Computed values

Formula, Space group, Case, Functional, Remark, Result, expt.
delafossite AgInO2, R-3m, at 20 GPa, HSE06@PBE, -, theoretical energy gap 1.7 eV, "AgInO2 (α, delafossite, R-3m) at ambient pressure: band gap 1.9 eV"
trigonal ordered AlP0.5As0.5, P3m1, +3.6% (0001) biaxial strain, GFN1-xTB (tight binding), -, E_strain 23.56 meV per atom; mean in-plane stress σ_∥ (positive = tensile) 4.548 GPa, -
trigonal Al3 Co2 Rh1, P-3m1, -, GGA-PBEsol, -, enthalpy of formation -0.8 eV/atom, -
Ag (elemental silver), -, +1.5% (001) biaxial strain, r²SCAN, -, "average DOS within approximately ±0.2 eV of the Fermi level 0.259 states/eV per atom; average electron speed at the Fermi level 14.69 10⁵ m/s; intraband plasma frequency ω_p (isotropic average) 9.299 eV; ab-plane unscreened plasma frequency 9.303 eV; bare c-axis plasma frequency ω_p,c 9.291 eV; directionally averaged resistivity–mean free path product 8.532 10⁻¹⁶ Ω m²", "unstrained Ag (Fm-3m): plasma energy 9.02 eV (Drude fit to optical data), plasma energy 9.2 eV (optical constants), plasma energy 9 eV"
cubic BaF2, Fm-3m, -, GGA-PBEsol, -, mean atomic volume 20 A^3/atom, volume 19.86 Å³/atom (diffraction)
γ-titanium monoaluminide, -, under 5 GPa, r²SCAN, -, "average DOS within approximately ±0.2 eV of the Fermi level 0.765 states/eV per atom; average electron speed at the Fermi level 4.218 10⁵ m/s; intraband plasma frequency ω_p (isotropic average) 5.131 eV; ab-plane unscreened plasma frequency 5.318 eV; bare c-axis plasma frequency ω_p,c 4.736 eV; directionally averaged resistivity–mean free path product 8.829 10⁻¹⁶ Ω m²", -
rock-salt indium(II) telluride, -, under 6 GPa, LDA, -, average DOS within approximately ±0.2 eV of the Fermi level 0.390 states/eV per atom; average electron speed at the Fermi level 11.67 10⁵ m/s, -
cubic Ta1 V1, Pm-3m, -, r²SCAN, -, average DOS within approximately ±0.2 eV of the Fermi level 1.624 states/eV per atom; average electron speed at the Fermi level 4.411 10⁵ m/s; intraband plasma frequency ω_p (isotropic average) 8.163 eV; directionally averaged resistivity–mean free path product 3.975 10⁻¹⁶ Ω m², -
Ta2RhAl5, P4/mmm, -, PET-OMat-S (machine-learned potential), -, single-crystal elastic constant C44 68.13 GPa; Poisson's ratio ν_H in the Hill approximation 0.305; polycrystalline P-wave velocity 5.381 km/s; polycrystalline transverse sound velocity 2.852 km/s; Debye temperature Θ_D from the average sound velocity 376.9 K, -
CsCl-type MgAu, -, uniaxial [001] strain of -0.8%, GGA-PBEsol, -, "average DOS within approximately ±0.2 eV of the Fermi level 0.271 states/eV per atom; average electron speed at the Fermi level 13.04 10⁵ m/s; intraband plasma frequency ω_p (isotropic average) 8.821 eV; ab-plane unscreened plasma frequency 8.833 eV; bare c-axis plasma frequency ω_p,c 8.798 eV; directionally averaged resistivity–mean free path product 8.741 10⁻¹⁶ Ω m²", -
hexagonal C1 Nb1 Ru1 Ta1, P-6m2, -, r2SCAN+SOC, doubtful: it includes the strain energy of another functional's geometry, enthalpy of formation -0.5 eV/atom, -
trigonal Ni1 Sn2, P-3m1, -, r²SCAN, -, lowest ω_opt(Γ) (< 0 if imaginary) 82.81 cm⁻¹, -
tetragonal B2 N1 P1, P-4m2, -, GFN1-xTB (tight binding), -, theoretical lowest direct band-gap energy E_dir 3.319 eV, -
ZnCdTe2, P-4m2, -, PBE0, -, theoretical energy gap 2.5 eV, -
Heusler LiNi2Sn, -, -, GGA-PBEsol, -, single-crystal elastic constant C44 79.39 GPa; Poisson's ratio ν_H in the Hill approximation 0.393, -
cubic Lu1 Pd3, Pm-3m, -, GGA-PBEsol, -, lowest ω_opt(Γ) (< 0 if imaginary) 116.9 cm⁻¹; λ_ep 0.216; conduction-electron mean free path at 300 K 17.33 nm, -